| Crystal | Space group | System | Functional | Remark | Result | measured |
|---|---|---|---|---|---|---|
| triclinic Ga7N3Sb2As2 | P1, triclinic | - | LAK | - | median energy of optical transitions 4.194 eV | - |
| trigonal InMnGaCl6 | P312, trigonal | antiferromagnetic order between adjacent (10-11) planes | r2SCANh | - | maximum site-projected spin moment 4.535 μB | - |
| BaCaAsH | P63mc | - | PBEsol | - | harmonic average of the effective mass of holes over crystal directions 1.405 mₑ; GH 15.90 GPa; E_Hill 41.11 GPa; elastic stiffness c11 62.32 GPa; elastic stiffness c12 27.32 GPa | - |
| trigonal HgSbAs | P3m1, trigonal | - | TM | - | DOS near EF (about ±0.2 eV) 0.301 states/eV per atom | - |
| tetragonal Mn2AlSi | I4/mmm, tetragonal | ferromagnetic | PBEsol | - | formation energy from the elements -0.30 eV atom⁻¹ | - |
| orthorhombic CI3F | Pnma, orthorhombic | under 1.5 GPa pressure | LDA | doubtful | harmonic average of the effective mass of holes over crystal directions 1.070 mₑ | - |
| tetragonal Mo3Mn2 | P4/mmm, tetragonal | - | SevenNet-l3i5 (machine-learned potential) | - | GH 76.97 GPa; E_Hill 203.9 GPa; elastic stiffness c11 272.0 GPa; elastic stiffness c12 154.0 GPa; elastic stiffness c13 164.9 GPa; elastic stiffness c33 236.5 GPa | - |
| hexagonal MoIr7 | P-6m2, hexagonal | - | PBEsol | - | elastic stiffness c33 688.3 GPa; elastic stiffness c44 121.5 GPa; Poisson's ratio νH in the Hill approximation 0.304; polycrystalline longitudinal elastic wave velocity vl 5.350 km s⁻¹; aggregate shear-wave velocity VS 2.841 km s⁻¹; Debye characteristic temperature from elastic data 390.6 K | - |
| 2H-SrNiO3 | - | under 3 GPa pressure | vdW-DF | - | computed direct gap Eg,dir 1.196 eV | - |
| monoclinic Ru2CuAl6 | C2/m, monoclinic | -1.2% [100] uniaxial strain | r²SCAN | - | longest Al–neighbour distance in the first coordination sphere 3.187 Å; mean transverse normal strain 0.391 % | - |
| monoclinic Sr2YBiO2Te3 | Cm, monoclinic | - | r²SCAN | - | computed direct gap Eg,dir 2.226 eV | - |
| trigonal Cr3Co4Sn2 | P-3m1, trigonal | - | PET-OMat-S (machine-learned potential) | not the ground state | elastic stiffness c44 51.53 GPa; Poisson's ratio νH in the Hill approximation 0.337; polycrystalline longitudinal elastic wave velocity vl 5.245 km s⁻¹; aggregate shear-wave velocity VS 2.600 km s⁻¹; Debye characteristic temperature from elastic data 365.2 K | - |
| tetragonal NbAg3 | P4/nmm, tetragonal | uniaxial ε_[001] = -1.5%, ε⊥ = 0 | r2SCAN-L | - | power reflection coefficient at 589 nm 68.44 %; n at 589 nm 2.078; k at 589 nm 4.106; n at 193 nm 0.931; k at 193 nm 1.746 | - |
| monoclinic PbGe3O8 | C2/m, monoclinic | uniaxial ε_[010] = +1.6%, ε⊥ = 0 | HSE06@PBE | - | computed direct gap Eg,dir 1.795 eV | - |
| Pd3Au2Ga2 | C2/m | - | PET-OMAD-S (machine-learned potential) | - | bulk modulus 142 GPa | - |
| orthorhombic Yb2AgAuIn4 | Amm2, orthorhombic | uniaxial ε_[010] = +3%, ε⊥ = 0 | r²SCAN | doubtful: the average over energy may be far from the value at the Fermi level itself, and can even change the other way | DOS near EF (about ±0.2 eV) 2.263 states/eV per atom | - |
| monoclinic RuCo6 | C2/m, monoclinic | (100) plane strained biaxially by +1% | PBEsol | doubtful | total magnetic moment per atom 1.34 μB/atom | - |
| orthorhombic Zr3CuP | Cmcm, orthorhombic | - | r²SCAN | - | Debye characteristic temperature from elastic data 334.6 K | - |
| C4H4I2HgN2 | C2/c | - | rVV10 | - | electron effective mass 0.50 mₑ | - |
| Bi2O2S | Pnnm | +1% biaxial strain in the (100) plane | HSE06 | - | cell parameter a 3.876 Å; lattice parameter b 12.04 Å; c-axis lattice parameter 3.874 Å; density ρ 8.851 g/cm3; mean distance to the closest neighbouring atom 2.361 Å; shortest center-to-vertex distance in the O coordination polyhedron 2.200 Å | Bi2O2S (Pnnm): a = 3.874 Å (X-ray diffraction, on the paper's own axes) |
| orthorhombic C2Cl4N3P | Cmcm, orthorhombic | - | LDA | - | cell volume per atom 17.7 Å³ per atom | - |
| rhombohedral Ba2LaRuO6 | R-3, rhombohedral | uniaxial ε_[0001] = +3%, ε⊥ = 0 | PBEsol | - | total magnetic moment per atom 0.30 μB/atom | - |
| rhombohedral In2ZrBr6 | R-3, rhombohedral | - | LAK | doubtful: it includes the strain energy of another functional's geometry | formation energy from the elements -1.49 eV atom⁻¹ | - |
| KTlBr2 | R-3m | - | PBEsol | - | Debye characteristic temperature from elastic data 129.1 K | - |
| monoclinic Y2Pt6Al | C2/m, monoclinic | (001) plane strained biaxially by +1.5% | PET-OMat-S (machine-learned potential) | - | strain energy 6.231 meV/atom; mean in-plane stress σ∥ (positive = tensile) 3.541 GPa | - |
| rhombohedral Cu4GaGe3 | R3, rhombohedral | - | PBEsol | - | DOS near EF (about ±0.2 eV) 0.328 states/eV per atom | - |
| cubic Fe2Pt | Fd-3m, cubic | magnetic configuration: parallel | LDA+SOC | - | computed VBM–CBM gap 0.00 eV | - |
| C4H12Br4CuN2 | C2/c | at 12 GPa | SevenNet-0+D3(BJ) (machine-learned potential) | doubtful: it relaxed to a cell whose proportions differ from the given one's by over 8% | wavenumber of the lowest-lying optical phonon at the Brillouin zone centre (negative if imaginary) 39.04 1/cm | - |
| tetragonal SrPd2Sn2 | P4/nmm, tetragonal | - | HISS | - | cell volume per atom 23.1 Å³ per atom | - |
| monoclinic MgMoO4 | C2/c, monoclinic | - | r2SCAN+rVV10 | - | electron effective mass 2.53 mₑ | - |
| orthorhombic Sr4GaSi3 | Pmm2, orthorhombic | uniaxial ε_[001] = +1%, ε⊥ = 0 | MS-B86bl | - | DOS near EF (about ±0.2 eV) 0.288 states/eV per atom | - |
| monoclinic BaSnCuSe3 | P2_1/m, monoclinic | (010) plane strained biaxially by +1% | HSE06 | - | DOS near EF (about ±0.4 eV) 0.365 states/eV per atom | - |